NpI4Cl [I4/m]
functional: r2SCAN+rVV10 shifted to the HSE06 gap
refractive index at 589 nm (across c): 2.13
refractive index at 589 nm (along c): 2.06

FeSbO4 [Cmmm]
functional: r2SCAN+U shifted to the HSE06 gap
refractive index at 589 nm (along a): 2.18
refractive index at 589 nm (along b): 2.11
refractive index at 589 nm (along c): 2.25

SrLaFeRuO6 [Pc]
functional: r2SCAN+U shifted to the HSE06 gap
refractive index at 589 nm (at 22° from c): 0.76
refractive index at 589 nm (at 13° from a): 2.35
refractive index at 589 nm (along b): 3.14

C26H38Cl2N2O4Ru2 [P-1]
functional: r2SCAN+rVV10 shifted to the HSE06 gap
refractive index at 589 nm (nearly perpendicular to the bc plane): 1.75
refractive index at 589 nm (at 41° from b): 1.78
refractive index at 589 nm (at 22° from c): 1.85

NaCuS2 [Pnnm]
functional: r2SCAN shifted to the HSE06 gap
refractive index at 589 nm (along a): 3.04
refractive index at 589 nm (along b): 2.89
refractive index at 589 nm (along c): 9.66

NaSrInCl6 [P-31c]
functional: r2SCAN+rVV10 shifted to the HSE06 gap
refractive index at 589 nm (across c): 1.74
refractive index at 589 nm (along c): 1.72

CsPbGaF6 [P312]
functional: r2SCAN shifted to the HSE06 gap + spin-orbit coupling
refractive index at 589 nm (across c): 1.54
refractive index at 589 nm (along c): 1.50

K2BiSbS4 [P2/m]
functional: r2SCAN shifted to the HSE06 gap + spin-orbit coupling
refractive index at 589 nm (perpendicular to the ab plane): 3.05
refractive index at 589 nm (along b): 3.71
refractive index at 589 nm (along a): 3.75

YMgNpO6 [P-31c]
functional: r2SCAN shifted to the HSE06 gap
refractive index at 589 nm (across c): 2.21
refractive index at 589 nm (along c): 2.13

RbSO3F [Pnma]
functional: r2SCAN shifted to the HSE06 gap
refractive index at 589 nm (along a): 1.49
refractive index at 589 nm (along b): 1.51
refractive index at 589 nm (along c): 1.50

Mn3Si2Te6 [P-31c]
functional: r2SCAN+rVV10 shifted to the HSE06 gap
refractive index at 589 nm (across c): 4.04
refractive index at 589 nm (along c): 3.61

CsCdGaBr4 [P21/m]
functional: r2SCAN+rVV10 shifted to the HSE06 gap
refractive index at 589 nm (along b): 1.97
refractive index at 589 nm (at 52° from a): 2.01
refractive index at 589 nm (at 28° from c): 2.05

Ac2TeSF2 [P-3m1]
functional: r2SCAN shifted to the HSE06 gap + spin-orbit coupling
refractive index at 589 nm (across c): 2.46
refractive index at 589 nm (along c): 2.51

Sr2HfTe4 [Pbam]
functional: r2SCAN+rVV10 shifted to the HSE06 gap
refractive index at 589 nm (along a): 3.35
refractive index at 589 nm (along b): 3.39
refractive index at 589 nm (along c): 3.14

Be2(BO3)(OH)·H2O [Cc]
functional: r2SCAN+rVV10 shifted to the HSE06 gap
refractive index at 589 nm (along c): 1.49
refractive index at 589 nm (perpendicular to the bc plane): 1.56
refractive index at 589 nm (along b): 1.58
experimental value: Be2(BO3)(OH)(H2O) (berborite): refractive index 1.58 (at 589 nm, in the basal plane); Be2BH3O5 (P3c1): refractive index 1.4884 (at 589 nm, along c)

RbLi2AcSb2 [P-3m1]
functional: r2SCAN+rVV10 shifted to the HSE06 gap
refractive index at 589 nm (across c): 4.72
refractive index at 589 nm (along c): 3.25

GeVTe6 [C2/m]
functional: r2SCAN+rVV10 shifted to the HSE06 gap
refractive index at 589 nm (at 9° from c): 3.98
refractive index at 589 nm (along b): 3.95
refractive index at 589 nm (nearly perpendicular to the bc plane): 3.95

CdWF6 [C2/m]
functional: r2SCAN+U+rVV10 shifted to the HSE06 gap
refractive index at 589 nm (along b): 1.61
refractive index at 589 nm (at 38° from a): 1.66
refractive index at 589 nm (at 49° from c): 1.71

MgMnSc2O6 [R-3]
functional: r2SCAN+U shifted to the HSE06 gap
refractive index at 589 nm (across c): 2.19
refractive index at 589 nm (along c): 2.20

Ca2SiO4 [C2]
functional: r2SCAN shifted to the HSE06 gap
refractive index at 589 nm (at 26° from a): 1.72
refractive index at 589 nm (along b): 1.73
refractive index at 589 nm (at 30° from c): 1.74
experimental value: Ca2SiO4 (α, P63/mmc): refractive index 1.702 (at 589 nm, in the basal plane)

TlIrP2S7 [C2]
functional: r2SCAN shifted to the HSE06 gap
refractive index at 589 nm (perpendicular to the ab plane): 2.48
refractive index at 589 nm (along b): 2.65
refractive index at 589 nm (along a): 2.81

Rb2OsCl6 [I4/mmm]
functional: r2SCAN+rVV10 shifted to the HSE06 gap
refractive index at 589 nm (across c): 1.98
refractive index at 589 nm (along c): 2.12

CaYAgSe3 [P21/m]
functional: r2SCAN+rVV10 shifted to the HSE06 gap
refractive index at 589 nm (perpendicular to the ab plane): 2.84
refractive index at 589 nm (along b): 2.88
refractive index at 589 nm (along a): 2.92

C5H9Al3FN2O12P3 [P-1]
functional: r2SCAN+rVV10 shifted to the HSE06 gap
refractive index at 589 nm (at 56° from c): 1.51
refractive index at 589 nm (at 27° from a): 1.60
refractive index at 589 nm (at 35° from b): 1.61

Tl2NiHfO6 [R3]
functional: r2SCAN+U shifted to the HSE06 gap
refractive index at 589 nm (across c): 2.60
refractive index at 589 nm (along c): 2.38

CsIrF6 [R-3]
functional: r2SCAN shifted to the HSE06 gap
refractive index at 589 nm (across c): 1.64
refractive index at 589 nm (along c): 1.59

HoScO2Se [P21/m]
functional: r2SCAN shifted to the HSE06 gap
refractive index at 589 nm (nearly perpendicular to the bc plane): 2.31
refractive index at 589 nm (along b): 2.35
refractive index at 589 nm (at 4° from c): 2.49

LiGa(SeO3)2 [I-42d]
functional: r2SCAN shifted to the HSE06 gap
refractive index at 589 nm (across c): 1.79
refractive index at 589 nm (along c): 1.86

Mg4SnGe [R-3m]
functional: r2SCAN shifted to the HSE06 gap
refractive index at 589 nm (across c): 5.27
refractive index at 589 nm (along c): 4.95

Na4Y3NpSe8 [R-3m]
functional: r2SCAN+rVV10 shifted to the HSE06 gap
refractive index at 589 nm (across c): 2.75
refractive index at 589 nm (along c): 2.34

Sr2CrBr6 [P21/c]
functional: r2SCAN+U+rVV10 shifted to the HSE06 gap
refractive index at 589 nm (at 14° from a): 1.87
refractive index at 589 nm (along b): 1.88
refractive index at 589 nm (at 20° from c): 1.90

RbUBr6 [R-3]
functional: r2SCAN+rVV10 shifted to the HSE06 gap
refractive index at 589 nm (across c): 2.04
refractive index at 589 nm (along c): 2.07